With r²SCAN+rVV10, we obtain for Ge2Se3S (space group I212121) a computed band gap of 1.35 eV. Calculations on monoclinic double perovskite Sr2CaMoO6 with HSE06 hybrid DFT yield a computed band gap of 3.78 eV. As measured, it has an optical gap of 2.7 eV (at room temperature, from the onset of optical absorption). With vdW-DF3-opt2, we obtain for PbSnSeS (space group Cm) a computed band gap of 0.36 eV. With HSE06 hybrid DFT, we obtain for ordered K0.5Na0.5TaO3 (space group R3m, #160) a computed band gap of 3.75 eV. Calculations on CsMgScSe2S (space group P2_1/m, #11) with HSE06 hybrid DFT yield a computed band gap of 2.80 eV. Calculations on MgHfZr4N6 (space group R-3m) with r2SCAN meta-GGA yield a computed band gap of 0.00 eV. With HSE06 hybrid DFT, we obtain for Ba4Be3SiO6N2 (space group C2/m) a computed band gap of 3.84 eV. Calculations on BC2N (space group R3m, #160) with r²SCAN+rVV10 yield a computed band gap of 4.14 eV. When BC2N (phase not stated) is measured, the band gap is 2.0 eV. Calculations on La2AlO4 (space group I4/mmm, #139) with r2SCAN meta-GGA yield a computed band gap of 0.00 eV. Calculations on MgPd2Pt5 (space group I4/mmm, #139) with r2SCAN meta-GGA yield a computed band gap of 0.00 eV. Calculations on Mo3Sb2O12 (space group Pbcn, #60) with r2SCAN meta-GGA yield a computed band gap of 3.28 eV. Calculations on Lu3TaO7 (space group P-1, #2) with HSE06 hybrid DFT yield a computed band gap of 4.86 eV. Calculations on ordered In0.5Ga0.5AlTe3 (space group P1, #1) with HSE06 hybrid DFT yield a computed band gap of 1.25 eV. Calculations on Ba2Cd3O5 (space group C2/m, #12) with r2SCAN meta-GGA yield a computed band gap of 1.00 eV. With HSE06 hybrid DFT, we obtain for boron nitride (space group R3m, #160) a computed band gap of 6.58 eV. In the lab, BN (h-BN, P63/mmc) shows a band gap of 6.1 eV. Calculations on LaCdPSe (space group P3m1, #156) with DD-r²SCANH with spin-orbit coupling yield a computed band gap of 2.29 eV.